First-principles data

According to HSE06, InGa4P2As3 [Imm2] (-3% biaxial strain in the (001) plane) has a computed smallest direct gap of 1.596 eV, an E$_{strained}$ − E$_{unstrained}$ of 17.03 meV/atom and an average in-plane stress (tensile positive) of -4.035 GPa.
According to HSE06, Ge2Te3 [P1] (on the lattice of Sn2Te3) has a computed smallest direct gap of 1.023 eV.
At the GW (G0W0@PBE) level, C$_{6}$H$_{6}$BFO$_{2}$ [P2$_{1}$/c] ((010) biaxial strain, ε = -1%) shows a computed smallest direct gap of 6.412 eV.
According to HSE06, Ba$_{5}$OSb$_{2}$Se [P4/mmm] (cell parameters taken from Ba$_{5}$Bi$_{2}$OSe) has a computed smallest direct gap of 1.199 eV and a median optical transition energy of 4.308 eV.
At the DD-RSH-CAM level, CaTeF6 [C2/m] shows a computed smallest direct gap of 8.475 eV and a median optical transition energy of 13.18 eV.
At the rev-vdW-DF2 level, WS$_{2}$ (tungsten disulphide) [P-6m2] shows a computed smallest direct gap of 1.863 eV. Experimentally, WS2 (P63/mmc) has a smallest direct gap of 1.97 eV (roughly, as the A exciton's energy, at an unstated temperature, by spectroscopic ellipsometry, on exfoliated multilayer flakes).
According to HSE06, PbHfO$_{3}$ (lead hafnate) [R-3] (remark: doubtful: it relaxed to a cell whose proportions differ from the given one's by over 8%) has a computed smallest direct gap of 4.956 eV. In experiments on PbHfO3 (perovskite, Pbam), the band gap is 3.4 eV (optical measurement).
At the DD-r2SCANH level, AlGaO$_{3}$ [C2/c] ((001) biaxial strain, ε = +1.6%) shows a computed smallest direct gap of 6.344 eV. As measured, AlGaO3 (alloy, R-3c) has a band gap of 6.45 eV (film, XPS energy-loss onset).
At the HSE06 level, BaHfN2O8 [P-3] shows a computed smallest direct gap of 6.074 eV and a hole conductivity effective mass (directional harmonic mean) of 1.820 m0.
According to GW (G0W0@PBEsol), NbO$_{10}$Ta$_{3}$ [P1] (ε_[100] = +1.5%, uniaxial) has a computed smallest direct gap of 4.566 eV.
According to PBEsol, Ag$_{2}$AlF$_{6}$Na [Fm-3m] (at p = 4.5 GPa) has a computed smallest direct gap of 2.459 eV.
According to r2SCAN0, Al$_{2}$Ge$_{2}$SeTe [P2/m] (cell parameters taken from Al$_{2}$Si$_{2}$TeSe) has a computed smallest direct gap of 2.240 eV.
At the LDA level, S$_{4}$SrY$_{2}$ [P2/m] shows a computed smallest direct gap of 1.412 eV. In the lab, S4SrY2 (orthorhombic, Pnma) shows a band gap of 3.1 eV.
At the DSH level, Cs$_{3}$O$_{2}$S$_{2}$Ta [Imm2] shows a computed smallest direct gap of 5.615 eV.
According to HSE06, a freestanding sheet of S$_{3}$SeSn$_{2}$ has a computed smallest direct gap of 2.024 eV and a hole conductivity effective mass (directional harmonic mean) of 0.341 m0.
At the evGW@r2SCAN level, SiGe [P-3m1] shows a computed smallest direct gap of 1.492 eV.
According to RS-DDH, Al$_{2}$BaGa$_{2}$O$_{7}$ [P6$_{3}$/m] (at p = 6 GPa) has a computed smallest direct gap of 7.341 eV.
According to PBE0, AlIn$_{3}$P$_{2}$Sb$_{2}$ [Amm2] has a computed smallest direct gap of 1.307 eV.
According to HSE06+D3, C$_{4}$Cl$_{3}$CoO$_{4}$Pb [R3] (cell parameters taken from C$_{4}$Cl$_{3}$CoO$_{4}$Sn) has a computed smallest direct gap of 3.560 eV.
At the evGW0@r2SCAN level, Cd$_{3}$Pb$_{2}$SeTe$_{4}$ [Cm] shows a computed smallest direct gap of 1.872 eV.
According to HSE06, CdPb$_{2}$S$_{6}$Sn$_{3}$ [C2/m] (-3% [100] uniaxial strain, lateral dimensions fixed) has a computed smallest direct gap of 0.641 eV.
At the r2SCAN+D4 level, LuF3 [Pm-3m] (+2.4% uniaxial strain along [001], other dimensions held) shows a computed smallest direct gap of 6.725 eV.
According to r2SCANh, In2GaAl2P5 [I-4m2] has a computed smallest direct gap of 2.327 eV.
According to SCAN0, high-pressure clinoenstatite (MgSiO3) [C2/c] (+1.8% shear strain between [001] and [010]) has a computed smallest direct gap of 7.965 eV. When unstrained MgSiO3 (enstatite, Pbca) is measured, the band gap is 8.8 eV (300 K, normal-incidence specular reflectance).
According to evGW0@PBEsol, monoclinic aluminium niobate (+1.5% [010] uniaxial strain, lateral dimensions fixed) has a computed smallest direct gap of 6.387 eV.
According to HSE06, MgPb$_{3}$Se$_{2}$Te$_{2}$ [R3m] ((10-10) biaxial strain, ε = -3%) has a computed smallest direct gap of 1.090 eV, an E$_{strained}$ − E$_{unstrained}$ of 12.71 meV/atom and an average in-plane stress (tensile positive) of -1.993 GPa.
According to evGW@r2SCAN, O$_{4}$SnTi [I-4m2] has a computed smallest direct gap of 5.639 eV.
At the DD-RSH-CAM level, BiF$_{3}$ (bismuth fluoride) [Cmcm] shows a computed smallest direct gap of 8.102 eV and a median optical transition energy of 11.68 eV.
At the DD-RSH-CAM level, Al8C2S7O [Cm] (+0.75% biaxial strain in the (010) plane) shows a computed smallest direct gap of 3.566 eV.
At the r2SCAN+D4 level, GaInSSe [P6$_{3}$mc] shows a computed smallest direct gap of 1.107 eV.
According to r2SCAN50, Ag$_{2}$Cl$_{6}$KP [R3] ((0001) biaxial strain, ε = +2%) has a computed smallest direct gap of 6.839 eV.
At the rVV10 level, C$_{3}$H$_{9}$ClGe [P2$_{1}$/m] (at p = 4 GPa) shows a computed smallest direct gap of 5.291 eV.